Computed values

Crystal, Space group, Functional, Calculated minimum vertical gap between the valence and conduction bands [eV], experiment
beta-SnS, "Cmcm, no. 63", HSE06, 1.11, "SnS (alpha-SnS, orthorhombic Pnma): smallest direct gap 1.3 eV (single crystal, 300 K, spectroscopic ellipsometry)"